Relaxed structures from a DFT study of interstitial N in GeTe (R3m)

They can include metastable forms and reference structures, such as a clean host or a free molecule. Learned potentials proposed many of the starting structures, and made any amorphous part.

A periodic cell (Ge25NTe25, charge -4, net moment 1 μB), relaxed in DD-RSH-CAM with forces of up to 0.24 eV/Å left:
51
Lattice="0 0 -10.8076 10.4285 6.0209 -3.6025 0 -12.0418 -3.6025" pbc="T T T"
Ge 10.233 -1.11 -14.637
Ge 8.28 -4.868 -14.419
Te 0.078 -9.571 -12.904
Te 2.056 -6.023 -12.909
Te 6.273 -6.046 -12.943
Te 4.207 -2.462 -12.852
Te 6.309 1.211 -12.92
Te 8.465 4.885 -12.939
Te 8.328 -2.451 -12.794
Ge 6.372 3.678 -11.127
Ge 4.199 -0.125 -10.989
Ge 8.222 0.034 -11.025
Ge 2.155 -3.553 -10.864
Ge 6.26 -3.588 -10.889
Ge 4.117 -7.822 -10.842
Ge 10.4 -3.595 -10.808
Ge 10.354 3.582 -10.813
Te 4.323 2.491 -9.714
Te 2.181 -1.17 -9.299
Te 6.24 -1.23 -9.305
Te 8.328 2.433 -9.342
Te 4.178 -4.855 -9.222
Te 0.032 -4.786 -9.23
Te 8.341 -4.8 -9.217
Te 10.402 -1.15 -9.246
Te 1.748 -8.255 -9.079
Ge 4.157 -2.628 -7.433
Ge 8.505 4.907 -7.368
Ge 2.102 -5.958 -7.262
Ge 6.283 -5.992 -7.251
Ge 8.431 -2.38 -7.262
Ge 5.715 1.454 -7.24
Ge 2.381 1.371 -7.038
N 4.058 2.34 -6.673
Te 4.204 -7.187 -5.716
Te 2.044 -3.609 -5.592
Te 6.303 -3.603 -5.628
Te 8.319 0.021 -5.621
Te 4.155 -0.383 -5.475
Te 0.007 0.004 -5.54
Te 6.498 3.752 -5.544
Ge 4.088 2.358 -4.622
Ge 1.995 -8.347 -3.783
Ge 4.145 -4.941 -3.822
Ge 0.022 -4.827 -3.684
Ge 6.322 -1.226 -3.658
Ge 8.383 2.413 -3.65
Ge 2.086 -1.242 -3.605
Te 2.104 1.212 -2.075
Te 0.015 -2.422 -2.013
Ge 0.163 0.09 -0.22

A periodic cell (Ge25NTe25, charge -5), relaxed in DD-RSH-CAM with forces of up to 0.25 eV/Å left:
51
Lattice="0 0 -10.8076 10.4285 6.0209 -3.6025 0 -12.0418 -3.6025" pbc="T T T"
Ge 10.245 -1.125 -14.69
Ge 8.261 -4.842 -14.435
Te 0.069 -9.561 -12.886
Te 2.013 -6.025 -12.86
Te 6.274 -6.04 -12.928
Te 6.318 1.196 -12.902
Te 8.47 4.887 -12.928
Te 4.209 -2.465 -12.827
Te 8.318 -2.452 -12.757
Ge 6.377 3.68 -11.131
Ge 4.217 -0.138 -10.983
Ge 8.219 0.02 -11.044
Ge 2.174 -3.555 -10.905
Ge 6.28 -3.575 -10.927
Ge 4.101 -7.822 -10.847
Ge 10.392 -3.587 -10.816
Ge 10.368 3.552 -10.83
Te 4.329 2.496 -9.705
Te 6.219 -1.265 -9.257
Te 2.184 -1.182 -9.283
Te 8.335 2.43 -9.326
Te 4.185 -4.856 -9.225
Te 0.003 -4.805 -9.189
Te 8.338 -4.8 -9.2
Te 10.4 -1.147 -9.221
Te 1.736 -8.244 -9.076
Ge 4.149 -2.61 -7.487
Ge 8.497 4.902 -7.392
Ge 6.288 -5.981 -7.257
Ge 2.14 -5.9 -7.308
Ge 8.438 -2.364 -7.303
Ge 5.707 1.44 -7.245
Ge 2.373 1.368 -7.04
N 4.05 2.336 -6.675
Te 4.197 -7.173 -5.698
Te 2.039 -3.616 -5.554
Te 6.272 -3.617 -5.586
Te 8.323 0.025 -5.625
Te 4.159 -0.398 -5.474
Te 0.008 0.003 -5.519
Te 6.491 3.747 -5.528
Ge 4.074 2.35 -4.628
Ge 1.991 -8.324 -3.776
Ge 4.13 -4.937 -3.839
Ge 0.045 -4.816 -3.723
Ge 6.392 -1.221 -3.706
Ge 8.395 2.411 -3.657
Ge 2.09 -1.252 -3.612
Te 2.109 1.216 -2.055
Te 0.014 -2.425 -1.994
Ge 0.16 0.091 -0.242

A periodic cell (Ge25NTe25, charge +3), relaxed in DD-RSH-CAM with forces of up to 0.24 eV/Å left:
51
Lattice="0 0 -10.8076 10.4285 6.0209 -3.6025 0 -12.0418 -3.6025" pbc="T T T"
Te 8.391 -7.185 -16.566
Ge 6.205 -8.329 -14.488
Ge 8.127 -4.67 -14.374
Ge 10.375 -1.257 -14.449
Te 4.182 -9.558 -12.968
Te 4.122 -2.293 -12.951
Te 6.271 1.279 -12.999
Te 0.019 -9.653 -12.933
Te 2.076 -5.987 -12.938
Te 6.173 -5.918 -12.879
Te 8.259 -2.264 -12.884
Te 9.901 -5.713 -12.462
Ge 2.106 -3.772 -10.899
Ge 4.285 0.089 -10.892
Ge 4.047 -7.336 -10.767
Ge 6.215 -3.607 -10.793
Ge 8.339 0.101 -10.8
Te 2.172 -1.212 -9.526
Te 0.033 -4.818 -9.392
Te 8.449 2.668 -9.392
Te 1.967 -8.568 -9.305
Te 4.181 -4.851 -9.321
Te 8.333 -4.788 -9.341
Te 6.309 -1.129 -9.315
Ge 2.087 -6.137 -7.369
Ge 1.94 0.674 -7.418
Ge 4.165 -9.628 -7.312
Ge 6.311 -6.071 -7.318
Ge 4.237 -2.483 -7.301
Ge 8.403 -2.441 -7.261
Ge 0.302 -2.331 -7.226
Ge 6.26 1.135 -7.231
Ge 10.365 1.228 -7.225
Ge 0.095 -9.473 -7.086
Ge 8.263 4.671 -7.136
N 0.656 -0.547 -6.615
Te 4.221 -7.217 -5.811
Te 2.251 -3.72 -5.773
Te 6.313 -3.614 -5.811
Te 4.214 -0.056 -5.768
Te 2.114 -10.816 -5.698
Te 0.018 -7.046 -5.677
Te 8.359 -0.014 -5.749
Te 10.406 3.639 -5.661
Te 6.145 3.537 -5.627
Ge 0.001 -12.025 -3.718
Ge 6.194 -1.155 -3.671
Ge 8.383 2.466 -3.671
Ge 2.037 -8.461 -3.624
Ge 4.088 -4.741 -3.567
Ge 2.011 -1.212 -3.61

A periodic cell (Ge25NTe25, charge +2, net moment 1 μB), relaxed in DD-RSH-CAM with forces of up to 0.27 eV/Å left:
51
Lattice="0 0 -10.8076 10.4285 6.0209 -3.6025 0 -12.0418 -3.6025" pbc="T T T"
Ge 6.22 -8.372 -14.482
Ge 10.374 -1.259 -14.448
Ge 8.141 -4.7 -14.33
Te 4.191 -9.588 -12.977
Te 4.135 -2.324 -12.983
Te 6.266 1.29 -12.986
Te 0.025 -9.658 -12.938
Te 2.083 -6.013 -12.933
Te 6.149 -5.944 -12.877
Te 8.253 -2.265 -12.889
Te 8.403 4.847 -12.943
Te 9.941 -5.739 -12.427
Ge 2.112 -3.775 -10.91
Ge 4.285 0.053 -10.916
Ge 4.065 -7.325 -10.774
Ge 6.224 -3.62 -10.812
Ge 8.33 0.103 -10.784
Te 2.185 -1.217 -9.524
Te 0.045 -4.839 -9.399
Te 8.433 2.633 -9.352
Te 1.982 -8.564 -9.321
Te 4.189 -4.85 -9.313
Te 8.341 -4.795 -9.347
Te 6.304 -1.146 -9.313
Ge 1.943 0.698 -7.432
Ge 4.166 -9.606 -7.294
Ge 2.08 -6.093 -7.338
Ge 6.319 -6.042 -7.289
Ge 4.212 -2.464 -7.274
Ge 8.389 -2.438 -7.256
Ge 0.224 -2.272 -7.315
Ge 6.252 1.158 -7.239
Ge 10.387 1.218 -7.222
Ge 0.119 -9.462 -7.103
Ge 8.263 4.668 -7.128
N 0.658 -0.51 -6.654
Te 4.218 -7.189 -5.775
Te 2.166 -3.665 -5.782
Te 6.305 -3.588 -5.769
Te 4.194 -0.022 -5.751
Te 0.013 -7.035 -5.67
Te 8.349 -0.001 -5.747
Te 10.417 3.636 -5.664
Te 6.156 3.549 -5.612
Ge 0.004 -12.031 -3.711
Ge 6.194 -1.158 -3.698
Ge 8.382 2.461 -3.67
Ge 2.054 -8.477 -3.636
Ge 4.086 -4.8 -3.629
Ge 2.027 -1.212 -3.632
Te 2.124 1.216 -2.097

A periodic cell (Ge25NTe25, charge +1, net moment 2 μB), relaxed in DD-RSH-CAM with forces of up to 0.26 eV/Å left:
51
Lattice="0 0 -10.8076 10.4285 6.0209 -3.6025 0 -12.0418 -3.6025" pbc="T T T"
Ge 6.239 -8.388 -14.462
Ge 10.385 -1.243 -14.444
Ge 8.18 -4.726 -14.308
Te 4.194 -9.606 -12.96
Te 4.124 -2.341 -12.97
Te 0.022 -9.653 -12.943
Te 2.077 -6.018 -12.942
Te 6.165 -5.949 -12.873
Te 8.275 -2.288 -12.877
Te 6.268 1.267 -12.942
Te 8.383 4.839 -12.944
Te 9.995 -5.799 -12.432
Ge 4.298 0.079 -10.95
Ge 2.088 -3.769 -10.915
Ge 4.059 -7.314 -10.775
Ge 6.221 -3.616 -10.816
Ge 8.344 0.107 -10.79
Te 2.187 -1.215 -9.534
Te 0.023 -4.847 -9.39
Te 8.434 2.597 -9.362
Te 2.008 -8.543 -9.318
Te 4.177 -4.843 -9.316
Te 8.318 -4.807 -9.335
Te 6.297 -1.134 -9.319
Te 6.144 -8.488 -9.206
Ge 2 0.77 -7.456
Ge 0.318 -2.202 -7.39
Ge 4.14 -9.618 -7.264
Ge 2.082 -6.085 -7.315
Ge 6.289 -6.058 -7.281
Ge 10.421 -6.008 -7.311
Ge 4.221 -2.456 -7.254
Ge 8.377 -2.44 -7.267
Ge 6.275 1.175 -7.26
Ge 0.046 -9.459 -7.152
Ge 10.368 1.211 -7.231
Ge 8.219 4.656 -7.149
N 0.729 -0.466 -6.702
Te 2.172 -3.638 -5.768
Te 4.215 -0.015 -5.764
Te 2.079 -10.809 -5.698
Te 4.192 -7.207 -5.739
Te 0.023 -7.056 -5.655
Te 6.305 -3.6 -5.746
Te 8.349 -0.009 -5.737
Te 10.394 3.627 -5.663
Ge 2.062 -8.478 -3.651
Ge 6.19 -1.172 -3.675
Ge 8.353 2.455 -3.662
Ge 4.091 -4.796 -3.635
Ge 1.991 -1.211 -3.622

A periodic cell (Ge25NTe25, charge +1), relaxed in DD-RSH-CAM with forces of up to 0.22 eV/Å left:
51
Lattice="0 0 -10.8076 10.4285 6.0209 -3.6025 0 -12.0418 -3.6025" pbc="T T T"
Ge 6.247 -8.408 -14.466
Ge 10.356 -1.253 -14.447
Ge 8.168 -4.747 -14.264
Te 4.201 -9.602 -12.984
Te 4.137 -2.349 -12.996
Te 6.251 1.29 -12.972
Te 0.046 -9.663 -12.949
Te 2.087 -6.032 -12.919
Te 6.133 -5.978 -12.861
Te 8.252 -2.282 -12.884
Te 8.388 4.832 -12.94
Te 9.993 -5.788 -12.392
Ge 2.106 -3.769 -10.918
Ge 4.293 0.042 -10.941
Ge 4.081 -7.306 -10.779
Ge 6.215 -3.632 -10.847
Ge 8.317 0.116 -10.766
Te 2.193 -1.217 -9.521
Te 0.056 -4.858 -9.394
Te 8.331 -4.801 -9.352
Te 1.986 -8.566 -9.337
Te 4.185 -4.836 -9.31
Te 6.292 -1.16 -9.318
Te 8.415 2.594 -9.299
Ge 0.239 -2.154 -7.418
Ge 1.974 0.747 -7.434
Ge 4.149 -9.602 -7.286
Ge 2.074 -6.05 -7.31
Ge 6.315 -6.025 -7.28
Ge 10.424 -6.018 -7.309
Ge 6.249 1.172 -7.26
Ge 4.217 -2.452 -7.242
Ge 8.38 -2.443 -7.248
Ge 10.408 1.2 -7.231
Ge 0.1 -9.473 -7.126
Ge 8.24 4.66 -7.137
N 0.675 -0.434 -6.707
Te 4.215 -7.178 -5.76
Te 2.117 -3.625 -5.777
Te 8.343 0.005 -5.753
Te 0.007 -7.035 -5.67
Te 6.312 -3.582 -5.727
Te 4.186 -0.004 -5.725
Te 10.411 3.627 -5.669
Te 6.172 3.563 -5.602
Ge 2.075 -8.478 -3.651
Ge 4.087 -4.84 -3.663
Ge 6.191 -1.168 -3.712
Ge 8.382 2.448 -3.667
Ge 2.01 -1.201 -3.647
Te 2.122 1.208 -2.099
